DFT results

Within HSE06@PBE, a (010) slab of monoclinic SrSO3 (P2_1/m, No. 11) (15.7 Å thick layer) is found to have an E_vac − E_CBM of 1.35 eV.

The neutral point defect V_Au in face-centered cubic Au (27-atom cell, chemical potentials of the pure elements) was studied in PET-OMat-S (machine-learned potential), where its formation energy equals 0.24 eV. Measurements on Au (Fm-3m) find a vacancy formation energy of 0.98 eV (extrapolated to zero specimen radius, quenching).

The neutral point defect V_Mn (site 1 of 3) in monoclinic manganese oxide Mn5O8 (C2/m, No. 12) (cell size N_atoms = 26) was studied in GGA-PBE (remark: doubtful: this method may have relaxed the cell to another structure than the given one), where its total magnetization of the cell equals 5 Bohr magnetons and its largest on-site spin moment equals 3.580 Bohr magnetons.

monoclinic ordered Al0.75In1.25NP (Cm, No. 8) was studied in SevenNet-l3i5 (machine-learned potential), where its polycrystalline shear modulus in the Voigt-Reuss-Hill approximation equals 29.78 GPa, its Young's modulus (Voigt–Reuss–Hill average) equals 80.02 GPa, its Γ-point frequency of the computational cell's topmost phonon branch equals 579.3 1/cm and its excess enthalpy over a mechanical mixture of R3m Al2NP and R3m In2NP equals 15.09 meV atom⁻¹.

A (11-20) slab of rhombohedral PtCoOSe (R3m, No. 160) (6.1 Å thick layer) was studied in GGA-PBEsol (remark: doubtful: the gap is so narrow that the bands may be crossed or inverted), where its calculated E_g (direct) equals 0.086 eV.

A (100) slab of tetragonal TaNiAl2 intermetallic (I-4m2, No. 119) (3.8 Å thick layer) was studied in GGA-PBE, where its surface energy equals 1.74 J/m2.

A sheet of SnGeSe2 (Pmc21) (2 layers) was studied in HSE06@PBE (remark: doubtful), where its E_vac − E_CBM equals 3.09 eV.

A (100) slab of rutile GeO2 (P4_2/mnm, No. 136) (4.5 Å thick layer) was studied in GGA-PBE, where its E_vac − E_VBM equals 8.58 eV.

ThCr2Si2-type BaPd2As2 (I4/mmm) was studied in LDA+SOC, where its calculated energy gap equals 0.00 eV. Measurements on it find a band gap of 0 eV (a metal, no gap).

Within GGA-PBEsol, trigonal TiSiCSn (P3m1, No. 156) (remark: doubtful: it includes the strain energy of another functional's geometry) is found to have an E_form of 0.65 eV atom⁻¹.

A (11-20) slab of trigonal gallium aluminum phosphide GaAl2P3 (P3m1, No. 156) (7.7 Å thick layer) was studied in HSE06@PBE, where its calculated E_g (direct) equals 2.268 eV.

The point defect S_Se in orthorhombic FeSe2 (1 of 16 replaced) was studied in GGA-PBE (remark: doubtful: it includes the strain energy of another functional's geometry), where its substitution energy equals -0.46 eV.

The (110) surface of SnSiO4 (I41/amd) (7.0 Å film) was studied in revPBE+D3(BJ), where its E_vac − E_CBM equals 6.25 eV.

Within GGA-PBE, Hf2GeSiO8 (I-4) is found to have an electron effective mass m* of 1.23 m₀.

Within DFT-LDA, a sheet of alpha-SnO (P4/nmm) (2 layers) is found to have an E_vac − E_VBM of 4.82 eV. Measurements on SnO (P4/nmm) find an ionisation energy of 4.65 eV (film, p-type, measured in air, photoelectron spectroscopy in air).

Within WC, a (001) slab of orthorhombic TaMo2 intermetallic (Cmcm, No. 63) (9.0 Å thick layer) (remark: doubtful: it includes the strain energy of another functional's geometry) is found to have a surface energy of 3.16 J/m2.

monoclinic InSe (C2/m, No. 12) was studied in PBE+D3(BJ), where its calculated E_g (direct) equals 1.093 eV. As measured, InSe (hexagonal layered) has a smallest direct gap of 1.4 eV.

A (10-10) slab of trigonal iron cobalt silicide FeCo2Si6 (P-3m1, No. 164) (9.8 Å thick layer) was studied in PET-OMat-S (machine-learned potential), where its surface energy equals 1.70 J/m2.

Within GGA-PBEsol, NbSi2 (P3212) is found to have a lattice constant a of 4.769 angstrom and a c-axis lattice parameter of 6.566 angstrom.

tetragonal CsTi2CP (P4mm, No. 99) was studied in r²SCAN, where its calculated energy gap equals 0.00 eV.

Within optB88-vdW, SnGeSe4 (P2/m) is found to have an E_form of -0.22 eV atom⁻¹.

Within GGA-PBE, a (110) slab of tetragonal ordered PbSe0.5S0.5 (P4/mmm, No. 123) (12.2 Å thick layer) is found to have a surface energy of 0.15 J/m2.

ScHfCu2 (P4/mmm) was studied in r²SCAN, where its cell volume per atom equals 16.9 Å^3/atom.

Within SevenNet-l3i5 (machine-learned potential), the (0001) surface of InGaO3 (R-3) (4.7 Å film) is found to have a surface energy of 1.10 J/m2.